Computed values

Q: What does AM05 give for Mg2AgGaTe4 (space group I-42m)?
A: The shear modulus (Hill average) is 13.25 GPa, the Young's modulus (Hill average) is 35.69 GPa, the elastic constant C11 is 49.62 GPa, the elastic constant C12 is 34.61 GPa and the elastic constant C13 is 32.83 GPa.

Task: estimate the HISS result for Zr2MoMg (space group P4/mmm).
Answer: density of states within about 0.2 eV of the Fermi level 0.682 states/eV per atom and mean Fermi velocity 3.719 10⁵ m/s

Task: estimate the PET-OMAD-S (machine-learned potential) result for ordered Si$_{2.5}$Ge$_{0.5}$C$_2$ (space group #8).
Answer: elastic Debye temperature 860.2 K

Task: estimate the GGA-PBEsol result for MgHgSe2 (space group P-4m2) (+3.6% biaxial strain in the (001) plane, other dimensions held) (remark: without LO-TO splitting).
Answer: highest zone-center phonon 242 cm-1

Q: What does PET-OMat-S (machine-learned potential) give for NaAsS$_2$ (space group #15)?
A: The shear modulus (Hill average) is 12.07 GPa, the Young's modulus (Hill average) is 30.56 GPa, the Poisson's ratio (Hill average) is 0.266, the longitudinal speed of sound in a polycrystal is 3.632 km/s, the transverse speed of sound in a polycrystal is 2.050 km/s and the elastic Debye temperature is 237.3 K.

Task: estimate the SCAN+rVV10 result for Au$_8$VNb (space group #65).
Answer: formation energy -0.2 eV/atom

Q: What does non-SCC DFTB (tight binding) give for 15R-SiC (space group R3m) (-0.8% biaxial strain in the (11-20) plane)?
A: The volume is 10 Å³/atom.
In the lab, unstrained SiC (P3m1) shows a volume of 10.35 Å³/atom (diffraction).

Q: What does GGA-PBEsol give for InAlBAs3 (space group Cm, No. 8)?
A: The volume is 21 Å³/atom.

Q: What does GGA-PBEsol give for PbBa$_2$GeO$_6$ (space group #4)?
A: The static dielectric constant is 12.

Q: What does r²SCAN give for Ba2CaWO6 (space group C2/m) (+2% uniaxial strain along [001], other dimensions held)?
A: The lowest optical phonon at the zone centre (negative if imaginary) is 37.24 cm⁻¹, the mean electronic relative permittivity is 4.153 and the long-wavelength refractive index (mean over directions) is 2.038.

Q: What does PBEsol+DMFT give for Ni4BC (space group P4/mmm) (on the lattice of Ag4BC)?
A: The largest lasting moment of a d shell in the paramagnet is 0.101 μB, the largest instantaneous moment of a d shell is 1.093 μB and the mass enhancement of the quasiparticles is 1.605.

Q: What does PET-MAD-S 1.6 (machine-learned potential) give for Ca4ClF7 (space group Pm)?
A: The volume is 15 Å³/atom.

Task: estimate the r²SCAN result for A15 RhV$_3$.
Answer: density 7.942 g/cm³, mean distance to the nearest neighbour 2.443 Å, lattice constant a 4.747 Å and mean distance from the Rh site to its 12 nearest neighbours 2.653 Å
Experimentally, it has a = 4.767 Å (A15, quenched from 1200 C, X-ray diffraction).

Q: What does HSE give for HgCdS2 (space group P3m1)?
A: The calculated band gap is 1.2 eV.

Q: What does LDA give for Ga$_4$NAs$_2$Sb (space group #121)?
A: The formation energy is -0.3 eV/atom.

Task: estimate the GGA-PBEsol result for Au2CdSiTe4 (space group I-4) (remark: without LO-TO splitting).
Answer: highest zone-center phonon 316 cm-1